We ran HSE06 on orthorhombic KRbAg2O4 (space group Amm2, no. 38) and found that its calculated band gap is 2.5 eV.

We ran HSE06 on cubic Fr2AgGaF6 (space group Fm-3m, no. 225) (-1.5% biaxial strain in the (111) plane) and found that its calculated band gap is 4.8 eV.

When tetragonal CuCd2GaTe4 (space group I-4, no. 82) is calculated with SCAN (remark: doubtful: it includes the strain energy of another functional's geometry), the energy of formation is -0.4 eV per atom.

When Hf2InGa (space group P4/mmm) is calculated with PET-OMat-S (machine-learned potential), the volume is 20 Å³ per atom.

When rhombohedral Y2CSe (space group R-3m, no. 166) is calculated with rev-vdW-DF2, the volume is 20 Å³ per atom.

We ran r2SCAN+D3(BJ)-ATM on BiSeBr (space group P21/m) and found that its energy of formation is -0.7 eV per atom.

When YOF (space group P21/c) is calculated with r²SCAN, the volume is 14 Å³ per atom. Experimentally, YOF (R-3m) has a volume of 13.10 Å³/atom (diffraction).

When CaHgI2 (space group R-3m) is calculated with PET-OMat-S (machine-learned potential), the shear modulus (Hill average) is 2.51 GPa, the Young's modulus (Hill average) is 6.31 GPa, the elastic constant C11 is 17.01 GPa, the elastic constant C12 is 4.01 GPa, the elastic constant C13 is 0.98 GPa and the elastic constant C33 is 3.71 GPa.

When rhombohedral LiGePSe (space group R3m, no. 160) is calculated with HSE12s, the calculated smallest direct gap is 0.893 eV and the hole mass (harmonic mean over directions) is 0.471 m_e.

When orthorhombic VIr is calculated with SevenNet-l3i5 (machine-learned potential) (remark: doubtful: it relaxed to a cell whose proportions differ from the given one's by over 8%; without LO-TO splitting), the top optical phonon is 268 cm⁻¹.

We ran LDA on Mg2SeTe (space group P4/mmm) and found that its volume is 22 Å³ per atom.

We ran r²SCAN on rhombohedral BaB2GeO6 (space group R-3, no. 148) (+0.75% uniaxial strain along [0001]) and found that its calculated smallest direct gap is 5.261 eV.

When orthorhombic CdSb2 (space group Pna2_1, no. 33) is calculated with r²SCAN, the energy of formation is -0.1 eV per atom.

When ceria (cerium dioxide) (+2% biaxial strain in the (001) plane) is calculated with LAK, the volume is 14 Å³ per atom. In experiments on unstrained CeO2 (Fm-3m), the volume is 13.18 Å³/atom (298 K, diffraction).

We ran PBEsol on cubic ZnIr2Se4 (space group Fd-3m, no. 227) and found that its lowest optical phonon at the zone centre (negative if imaginary) is 86.23 cm⁻¹ and its birefringence (extraordinary less ordinary index) is 0.000.

When WVS3Se (space group P3m1) is calculated with r2SCAN+D3(BJ), the lattice constant a is 3.205 Å, the lattice constant c is 12.33 Å, the density is 6.209 g/cm³ and the mean distance to the nearest neighbour is 2.401 Å.

We ran SevenNet-l3i5 (machine-learned potential) on triclinic InPOTeSe2 (space group P1, no. 1) and found that its shear modulus (Hill average) is 7.79 GPa, its Young's modulus (Hill average) is 19.49 GPa, its Poisson's ratio (Hill average) is 0.252, its longitudinal speed of sound in a polycrystal is 2.369 km/s, its transverse speed of sound in a polycrystal is 1.365 km/s and its elastic Debye temperature is 145.8 K.

We ran r2SCAN+SOC on orthorhombic LaInAlSn (space group Pmmm, no. 47) and found that its energy of formation is -0.5 eV per atom.

We ran CHGNet 0.3.0 (machine-learned potential) on rhombohedral NbAgCo3Ni (space group R3m, no. 160) (-0.75% biaxial strain in the (0001) plane) and found that its energy relative to the unstrained cell is 1.186 meV/atom and its mean in-plane stress, positive in tension is -2.069 GPa.

When Ag3SbSe3 (space group R3c) is calculated with GW (G₀W₀@r2SCAN), the calculated smallest direct gap is 2.071 eV.

When tetragonal Rh5Pt (space group P4/mmm, no. 123) is calculated with PBEsol (remark: without LO-TO splitting), the top optical phonon is 242 cm⁻¹.

We ran PET-OMAD-S (machine-learned potential) on rhombohedral Hf2WAl3 (space group R-3m, no. 166) (+1.5% uniaxial strain along [0001]) and found that its volume is 17 Å³ per atom.

When monoclinic Cu4AlGaS6 (space group Cm, no. 8) (+2.4% biaxial strain in the (001) plane, other dimensions held) is calculated with PET-OMAD-S (machine-learned potential), the energy relative to the unstrained cell is 11.96 meV/atom and the mean in-plane stress, positive in tension is 4.228 GPa.

When monoclinic CsGaTe2 (space group C2/c, no. 15) is calculated with PBEsol, the energy of formation is -0.7 eV per atom.

When monoclinic GaIn3As2PSb (space group Cm, no. 8) is calculated with HSE06, the calculated band gap is 0.4 eV.

We ran PBEsol on tetragonal LaCu2BiO2Se2 (space group P4mm, no. 99) (+1.5% biaxial strain in the (100) plane) and found that its lowest optical phonon at the zone centre (negative if imaginary) is 43.30 cm⁻¹.

When orthorhombic zinc metavanadate (space group Amm2, no. 38) is calculated with r2SCAN+D3(BJ), the static permittivity is 13. As measured, ZnV2O6 (C2/m) has a static permittivity of 14.6 (polycrystal, microwave dielectric measurement).

We ran r²SCAN on rock-salt magnesium selenide (-1.5% uniaxial strain along [111]) and found that its static permittivity is 17.

When cubic LaAg4In (space group F-43m, no. 216) is calculated with PBEsol, the volume is 20 Å³ per atom.

We ran r²SCAN on orthorhombic Sc3Pt2Al (space group Immm, no. 71) (-1% biaxial strain in the (001) plane) and found that its lattice constant a is 3.565 Å, its lattice constant b is 4.311 Å, its lattice constant c is 14.62 Å, its density is 8.162 g/cm³, its mean distance to the nearest neighbour is 2.713 Å and its shortest distance from Al to its first shell of neighbours is 2.797 Å.

When wurtzite BAs (space group P63mc) is calculated with PBEsol, the bulk modulus is 141 GPa. Experimentally, BAs (cubic, F-43m) has a bulk modulus of 148 GPa.

When rhombohedral Ga7As4Sb3 (space group R3m, no. 160) (at 2 GPa) is calculated with HSE06, the calculated band gap is 0.3 eV.